In$_6$Se$_7$ (space group P2$_1$/m), +1.6% uniaxial strain along [010] / HSE06 / calculated E$_{gap}$: 0.50 eV [measured: unstrained In6Se7 (P21/m): band gap = 0.52 eV (thermal activation of intrinsic conductivity)]
TiBaO$_2$S (space group Pm), -1.6% uniaxial strain along [010] / HSE06 / calculated E$_{gap}$: 2.77 eV
CdPbSe$_2$ (space group P$\bar{6}$m2) / r2SCAN+rVV10 (remark: doubtful: so small a gap may close between the k-points) / calculated E$_{gap}$: 0.05 eV
V$_4$TiSi$_3$ (space group I4/mcm), +2.4% biaxial strain in the (001) plane / PBE / calculated E$_{gap}$: 0.00 eV
Ta$_2$SnBa$_3$O$_9$ (space group P6$_3$/mmc) / r2SCAN / calculated E$_{gap}$: 2.42 eV
Al$_2$S$_2$Te (space group I4$_1$md), on the lattice of Ga2S2Te / HSE06@PBE / calculated E$_{gap}$: 3.55 eV
Ag$_3$Hf (space group P6$_3$/mmc) / r2SCAN+SOC / calculated E$_{gap}$: 0.00 eV
Ti$_3$Hf$_3$C$_4$ (space group P3m1) / PBEsol / calculated E$_{gap}$: 0.00 eV